DFT results

1. hcp Gd: DFT (r2SCAN) Drude plasma frequency 3.04 eV, root mean square (RMS) electron velocity on the Fermi surface 4.71 ×10⁵ m/s, ρλ 25.4 ×10⁻¹⁶ Ω m², ħω_p,min 2.86 eV, largest principal plasma frequency 3.38 eV, best-axis ρλ 21.2 ×10⁻¹⁶ Ω m²
2. YRuRhSn (F-43m): DFT (r2SCAN) volume per atom 17.8 A^3/atom
3. Ge3MoF9 (Cc): r2SCAN+U in-plane m_e* 1.8 m0, m_e* (DOS) 1.8 m0, electron effective density of states (Nc) at 300 K 5.9e+19 per cm³, energy distance to the next-lowest conduction band with the same spin orientation 0.16 eV, opposite-spin CB edge relative to the overall CB minimum 0.10 eV, hole eff. mass 9.1 m0
4. CaGaPdY (Amm2): DFT (r2SCAN) magnitude of the Ga quadrupole coupling constant 28.5 MHz, highest ν_NQR(Ga) 15.3 MHz
5. NaO₈Pa₂W (Cmmm): hybrid DFT (HSE06) computed smallest direct gap 1.30 eV
6. Mg2Rh (Cmcm): DFT (r2SCAN) mean Bader atomic volume of magnesium 6.2 Å³, mean Bader atomic volume of rhodium 36.5 Å³
7. ordered Ta₀.₂₅Nb₀.₇₅Zn₂ (P3m1): DFT (r2SCAN) tantalum 5d density of states at the Fermi energy per eV per tantalum atom 0.77, niobium 4d density of states at the Fermi energy per eV per niobium atom 0.80, zinc 3d density of states at the Fermi energy per eV per zinc atom 0.012
8. AlNiSn (F4̄3m): DFT (r2SCAN) 3d orbital population per Ni atom (occupied states) 8.9, centroid of the occupied Ni 3d PDOS (E_F = 0) -2.29 eV, 3p orbital population per Al atom (occupied states) 2.1, centroid of the occupied Al 3p PDOS (E_F = 0) -4.06 eV, 5s orbital population per Sn atom (occupied states) 1.3, centroid of the occupied Sn 5s PDOS (E_F = 0) -7.97 eV
9. Ga₁₆Os₇Zr₆ (Fm3̄m): DFT (r2SCAN) unscreened free-carrier plasma energy ħω_p 2.66 eV, first (lowest) plasmon energy 18.45 eV, LSPR quality factor −ε′/ε″ (λ = 633 nm) 0.26, solar absorptance α_s (opaque) 40 %, visible transmittance T_vis at a film thickness of 10 nm 26 %, interband ε_2 averaged over 800–2500 nm 53
10. CsLiPbS₂ (C2/m): r2SCAN+rVV10 mean net atomic charge of Cs from Bader analysis 0.79 e, mean net atomic charge of Li from Bader analysis 0.88 e, mean net atomic charge of Pb from Bader analysis 0.87 e, mean net atomic charge of S from Bader analysis -1.27 e
11. Ag₃Sn (Cmcm): DFT (r2SCAN) shear modulus G 26.7 GPa, elastic modulus (E) 72.8 GPa, Poisson's ratio 0.36, theoretical density 9.75 g/cm^3, B 89.0 GPa, universal anisotropy factor A_U 0.06; vs measured: Ag3Sn (Cu3Ti type (oP8), Pmmn): density 9.93 g/cm³; Ag3Sn (Pmmn): Young's modulus 75 GPa (nanoindentation)
12. BaO₁₂Rh₂Se₄ (P2/c): hybrid DFT (HSE06) computed smallest direct gap 3.40 eV, computed band gap including spin-orbit coupling 3.39 eV